First-principles data

We ran TASK on Mg2HfBiO6 (R3) (-2.4% biaxial strain in the (0001) plane) and found that its density of states within about 0.2 eV of the Fermi level is 0.479 states/eV per atom. We ran HSE06+D3 on ZrAs2O6F2 (P-3m1, trigonal) (+1.2% axial strain in the [0001] direction) and found that its calculated smallest direct gap is 5.888 eV, its energy relative to the unstrained cell is -0.151 meV/atom and its uniaxial stress, positive in tension is 0.171 GPa. We ran PBEsol on ZrTiNi2Si2 (R3m, rhombohedral) and found that its shear modulus (Hill average) is 93.03 GPa, its Young's modulus (Hill average) is 234.7 GPa, its elastic constant C11 is 291.1 GPa, its elastic constant C12 is 99.01 GPa and its elastic constant C13 is 102.9 GPa. When TiWPd2Si2 (P2_1/m, monoclinic) (with the lattice vectors of TiWNi2Si2) is calculated with PBEsol, the density of states within about 0.4 eV of the Fermi level is 0.544 states/eV per atom. When Sr2SiGeH12 (R-3m, rhombohedral) (ε_biax = +1.2% in the (0001) plane) is calculated with PBEsol, the calculated band gap is 0.8 eV. When Hg3Zn3SSe5 (P3m1, trigonal) (ε_biax = +1.2% in the (0001) plane) is calculated with r2SCAN, the lattice constant a is 4.188 Å, the lattice constant c is 20.47 Å, the density is 6.541 g/cm³, the mean distance to the nearest neighbour is 2.520 Å, the shortest distance from Zn to its first shell of neighbours is 2.457 Å and the longest distance from Zn to its first shell of neighbours is 2.530 Å. We ran MACE-MPA-0 (machine-learned potential) on NbCo (R-3m, rhombohedral) (remark: doubtful: it relaxed to a cell whose proportions differ from the given one's by over 8%) and found that its formation energy is 0.2 eV per atom. When NaFeAlH6 (P312, trigonal) (ε_biax = +1.5% in the (0001) plane) is calculated with B3LYP, the calculated smallest direct gap is 3.450 eV. When MgCuSe2 (P-6m2, hexagonal) is calculated with PBEsol, the density of states within about 0.2 eV of the Fermi level is 0.439 states/eV per atom, the mean Fermi velocity is 3.804 10⁵ m/s, the shear modulus (Hill average) is 14.22 GPa, the Young's modulus (Hill average) is 39.67 GPa, the elastic constant C11 is 85.17 GPa and the elastic constant C12 is 71.62 GPa. When Mg2CdZnTe4 (Pm, monoclinic) is calculated with SevenNet-l3i5 (machine-learned potential), the volume is 34 Å³ per atom. When cubic Laves phase ZrCo2 (ε_biax = +0.5% in the (001) plane) is calculated with HSE12, the volume is 13 Å³ per atom. In the lab, unstrained ZrCo2 (Fd-3m) shows a volume of 13.89 Å³/atom (diffraction). When Rh5Co (P4/mmm, tetragonal) is calculated with rMS-RPBEl, the magnetic moment is 0.0 μB per atom.